Calculations on orthorhombic ordered Al<sub>0.75</sub>Ga<sub>0.25</sub>Sb<sub>0.5</sub>As<sub>0.5</sub> [Pmm2] with PBEsol yield a volume per atom of 25.9 Å^3/atom. Calculations on monoclinic Cd<sub>3</sub>AlGaSnO<sub>8</sub> [Cm] (+2% biaxial strain in the (010) plane) with PET-OMAD-S+D3(BJ) (machine-learned potential) yield a volume per atom of 12.5 Å^3/atom. With LDA, we obtain for monoclinic ordered GeS<sub>0.25</sub>Se<sub>0.5</sub>Te<sub>0.25</sub> [Pm] (-3% uniaxial strain along [010], other dimensions held) (remark: doubtful: the gap is so narrow that the bands may be inverted) a direction-averaged hole mass m<sub>h</sub> (harmonic mean) of 0.368 mₑ. With PBE, we obtain for tetragonal Ba<sub>2</sub>ScTaO<sub>6</sub> [P4/mmm] (remark: doubtful) a lowest zone-center optical phonon frequency (negative if imaginary) of -115.5 cm⁻¹, a mean electronic dielectric constant ε<sub>∞</sub> of 5.071 and a long-wavelength index of refraction (isotropic average) of 2.252. Calculations on RbCsAu6S4 [Cm] with PBE yield a calculated direct band gap of 1.532 eV. With PET-OMat-S (machine-learned potential), we obtain for cubic Ru (ruthenium) [Fm-3m] a ΔE vs. HCP of 116.2 meV per atom. Calculations on monoclinic ordered Si<sub>1.5</sub>Ge<sub>1.5</sub>N<sub>4</sub> [Pm] with PET-OMat-S (machine-learned potential) yield a volume per atom of 11.6 Å^3/atom. With MS2, we obtain for trigonal ordered AlAs<sub>0.5</sub>Sb<sub>0.5</sub> [P3m1] (remark: doubtful: it includes the strain energy of another functional's geometry) a heat of formation of -0.37 eV per atom. With PBEsol, we obtain for monoclinic ordered TiSi<sub>0.5</sub>Ge<sub>0.5</sub> [C2/m] a lattice parameter a of 5.666 Å, a length of lattice vector b of 7.536 Å, a c-axis lattice parameter of 2.835 Å, a theoretical density of 5.478 g/cc, a nearest-neighbor distance averaged over all atoms of 2.616 Å and a conventional unit cell angle β of 100.3 degrees. With PBE, we obtain for Ruddlesden–Popper Li<sub>2</sub>SrNb<sub>2</sub>O<sub>7</sub> [I4/mmm] (+0.5% uniaxial strain along [001]) a volume per atom of 12.1 Å^3/atom. In experiments on unstrained Li2SrNb2O7 (I4/mmm), the volume is 11.76 Å³/atom (diffraction). Calculations on wurtz-stannite AgCd<sub>2</sub>GaS<sub>4</sub> with HSE06@PBE yield a calculated E<sub>gap</sub> of 2.18 eV. Experimentally, it has an optical gap of 2.15 eV (orthorhombic, 300 K). Calculations on monoclinic InGaAlN<sub>3</sub> [Cm] (-1.2% biaxial strain in the (010) plane) with PBE yield a calculated direct band gap of 1.327 eV.